AgCu2SbTe4 (I-42m), neutral Ag vacancy, 40-atom cell by HSE06 -> near-Fermi-level density of states (DOS, window half-width ≈ 0.4 eV) 0.252 states/eV per atom
monoclinic MnBiSe₂I (C2/m, monoclinic) by TASK (remark: not the ground state) -> maximum atom-resolved spin moment 4.507 μ_B
scheelite calcium wolframate by HSE06 -> volume per atom 13.2 Å³ per atom [lab value: volume = 13.04 Å³/atom (298 K, diffraction)]
(110)-oriented tetragonal intermetallic Sc₂ZnAl surface (P4/mmm, tetragonal), t_film = 9.3 Å by r2SCAN -> computed band gap 0.00 eV
hexagonal titanium aluminium carbide 312 (P6₃/mmc, hexagonal), Li-for-Al substitution, 1 in every 8 substituted by PBEsol -> near-Fermi-level density of states (DOS, window half-width ≈ 0.4 eV) 0.390 states/eV per atom
Ta4AlS8 (F-43m), Br substituting for S (3-fold site), 12.5% Br by HSE12s -> near-Fermi-level density of states (DOS, window half-width ≈ 0.4 eV) 0.031 states/eV per atom
tetragonal intermetallic HfTaAg (P4/nmm, tetragonal), Zr-for-Ta substitution, 1 in every 8 substituted by r2SCAN -> substitution energy 0.31 eV
(100)-oriented tetragonal intermetallic IrCo₂Pt surface (P4/nmm, tetragonal), t_film = 5.6 Å by PBEsol -> average distance from each atom to its closest neighbor 2.474 Å, distance between the top and bottom atomic planes of the slab 3.817 Å, shortest interatomic distance 2.368 Å
orthorhombic gallium orthovanadate (Cmcm, orthorhombic) by HSE12s -> computed max. energy gap near EF 5.347 eV, computed energy gap between occupied and unoccupied states 5.347 eV
monoclinic MnSn₂O₂Cl₂ (C2/m, monoclinic), sheet, 2L by vdW-DF-cx (remark: not the ground state) -> electron affinity 3.67 eV
tetragonal barium tetrafluoridobromate(III) (I4̄, tetragonal), neutral F-site vacancy (site 1 of 4), cell size N_atoms = 44 by PBEsol -> total spin magnetic moment of the cell 1 μ_B, maximum atom-resolved spin moment 0.301 μ_B
tetragonal Ag₂CuInS₄ (silver copper indium sulfide) (I4̄, tetragonal) by r²SCAN+D3(BJ)-ATM -> near-Fermi-level density of states (DOS, window half-width ≈ 0.2 eV) 0.736 states/eV per atom
tetragonal PdPtGe (palladium platinum germanide) (I4̄m2, tetragonal), (100)-oriented surface, t_film = 9.9 Å by rMS-RPBEl -> near-Fermi-level density of states (DOS, window half-width ≈ 0.2 eV) 0.457 states/eV per atom
tetragonal intermetallic SrRh₂Zn₂ (I4/mmm, tetragonal), neutral Zn on the Rh site (4-fold site), supercell size: 30 atoms, reference: pure elements by r²SCAN+SOC (remark: doubtful: it includes the strain energy of another functional's geometry) -> defect formation enthalpy ΔHf -0.23 eV
(110)-oriented tetragonal intermetallic W₈Mo surface (I4/mmm, tetragonal), t_film = 13.4 Å by PBEsol -> WF 4.92 eV
orthorhombic Nb₁₀Se₃O (Amm2, orthorhombic) by r²SCAN+D3(BJ) -> formation energy -0.62 eV atom⁻¹
W2Cr4GeSi (P4/mmm) by HSEsol -> near-Fermi-level density of states (DOS, window half-width ≈ 0.4 eV) 0.374 states/eV per atom, near-EF spin polarization -22.71 %, maximum atom-resolved spin moment 1.637 μ_B
orthorhombic CaSn₂O₄ (calcium tin oxide) (Imma, orthorhombic), Sb-for-Sn substitution (6-fold site), 1 in every 8 substituted by rSCAN (remark: doubtful: it includes the strain energy of another functional's geometry) -> substitution energy 1.89 eV
trigonal silver thioaluminate (P3m1, trigonal), Bi-for-S substitution (4-fold site), 25% Bi-doped by PBEsol -> computed energy gap between occupied and unoccupied states 0.000 eV
trigonal ZrNbTe₄ (zirconium niobium telluride) (P3̄m1, trigonal), neutral Zr-site vacancy, cell size N_atoms = 24 by rVV10 -> near-Fermi-level density of states (DOS, window half-width ≈ 0.4 eV) 0.702 states/eV per atom
(112̄0)-oriented trigonal ordered Sn₀.₅Si₁.₅GeC surface (P3m1, trigonal), t_film = 9.0 Å by PBEsol -> electron affinity 4.62 eV
rhombohedral CsLaTe₂ (cesium lanthanum telluride) (R3̄m, rhombohedral), (112̄0)-oriented surface, t_film = 14.1 Å by PBEsol -> computed min. direct gap 1.506 eV
(100)-oriented orthorhombic intermetallic SrAuGa₂Sn surface (Imm2, orthorhombic), t_film = 6.5 Å by PBEsol -> WF 3.92 eV
monoclinic PbCdI₄ (lead cadmium iodide) (C2/m, monoclinic), sheet, thickness 1 layer by r²SCAN+D3(BJ) -> cleaving energy 0.18 J/m²